Calculated properties

NiAs-type chromium(II) telluride | PBEsol | atomic volume: 21 Å^3/atom [observed: volume = 21.31 Å³/atom (diffraction)]
hcp molybdenum | PBE (remark: doubtful) | mean carrier speed at the Fermi energy: 5.211 10⁵ m/s
anatase TiO2 (I41/amd), +1% uniaxial strain along [110], other dimensions held | CHGNet 0.3.0 (machine-learned potential) | total energy per atom referenced to zero strain: 0.839 meV/atom | uniaxial normal stress (compression negative): 2.274 GPa
Mg<sub>3</sub>CdZn<sub>2</sub>O<sub>6</sub> (P3m1, no. 156) | r²SCAN+D4 | CBM effective mass: 0.33 m₀